Calculations on orthorhombic Fe$_3$Ni$_2$ (1 0 0) (Pmna) (thickness t = 8.0 Å) with DFT-HSE06 (remark: doubtful: it includes the strain energy of another functional's geometry) yield a surface energy of 1.99 J/m².
With HSE06+D3(BJ), we obtain for trigonal ordered GaTe$_{0.75}$S$_{0.25}$ (P-3m1) a theoretical maximum bandgap in the neighbourhood of the Fermi energy of 0.670 eV and a theoretical electronic gap between occupied and empty levels of 0.670 eV.
With DFT-r2SCAN, we obtain for an In-on-Sn substitution (In$_\text{Sn}$) in monoclinic ordered Sn$_{0.125}$Si$_{0.875}$ (P2$_1$/m) (1 out of 8) a length of lattice vector a of 6.879 Å, a b of 3.855 Å, a cell parameter along the c axis of 13.21 Å, an average bond length at the dopant site (4 nearest neighbors) of 2.648 Å and an atomic volume change ΔΩ/Ω$_0$ of -0.503 %.
With DFT-r2SCAN, we obtain for a neutral Bi vacancy in Ag3GaBi3S8 (R-3m) (30-atom cell) a mean outward NN displacement Δr around the defect of 0.018 Å and a max. displacement of host atoms of 0.160 Å.
When bulk CdSe (wurtzite, P63mc) is measured, the band gap is 1.75 eV (298 K). With HSEsol, we obtain for the (001) surface of CdSe (P42/mnm) (8.6 Å film) a theoretical lowest direct band-gap energy E$_{dir}$ of 2.320 eV.
With DFT-HSE06, we obtain for a neutral vacant C site (Va$_\text{C}$) (site 3 of 3) in rhombohedral TiTaNb$_2$C$_3$ (R3m) (pure-element reservoirs, 28-atom supercell) (remark: doubtful: it includes the strain energy of another functional's geometry) a ΔE$_f$ of 0.39 eV.
Measurements on W0.4Mo0.6S2 (alloy, P63/mmc) find an optical gap of 1.83 eV (film, 5.2 nm, A exciton peak in optical transmission). With HISS+SOC, we obtain for a nanosheet of monoclinic ordered W$_{0.4}$Mo$_{0.6}$S$_2$ (Cm) (1L nanosheet) a theoretical lowest direct band-gap energy E$_{dir}$ of 2.106 eV.
Calculations on Cd2SeS (Pmc21) with HSE12 yield a theoretical energy band gap of 2.14 eV.
With N12, we obtain for orthorhombic EuCl$_2$ (Pnma) a maximum spin magnetic moment on a single atom of 6.740 Bohr magnetons.
With DFT-PBEsol, we obtain for tetragonal Ti$_4$RhCo (1 1 0) (P4/mmm) (thickness t = 8.5 Å) a net magnetization of 0.00 Bohr magnetons per atom.
Calculations on the (11-20) surface of LuScO3 (P63/mmc) (5.3 Å film) with DFT-HSE06 yield a theoretical lowest direct band-gap energy E$_{dir}$ of 3.881 eV.
With BLYP, we obtain for a neutral vacant Tl site (Va$_\text{Tl}$) in rhombohedral TlSbO$_3$ (R-3) (pure-element reservoirs, 30-atom supercell) (remark: doubtful: it includes the strain energy of another functional's geometry) a ΔE$_f$ of 2.99 eV.
With DFT-HSE06, we obtain for a P-on-As substitution (P$_\text{As}$) in monoclinic Ga$_4$N$_3$As (Pm) (1 out of 4) (remark: doubtful: it includes the strain energy of another functional's geometry) a substitution energy E$_{sub}$ of -0.73 eV.
Calculations on a B-on-Ge substitution (B$_\text{Ge}$) (site 3 of 4) in a sheet of ordered GeS$_{0.25}$Se$_{0.75}$ (1 out of 16) with HISS (remark: doubtful) yield a theoretical maximum bandgap in the neighbourhood of the Fermi energy of 0.562 eV and a total spin moment per cell of 1 Bohr magnetons.
With MS-B86bl, we obtain for tetragonal Ta$_2$NbSi$_2$ (1 0 0) (P4/mbm) (thickness t = 6.7 Å) a vacuum work function of 4.34 eV.
With DFT-r2SCAN, we obtain for a Ti-on-In substitution (Ti$_\text{In}$) in cubic PdIn (Pm-3m) (doped with 12.5% titanium) a density of states within about 0.4 eV of the Fermi energy of 0.435 states/eV per atom.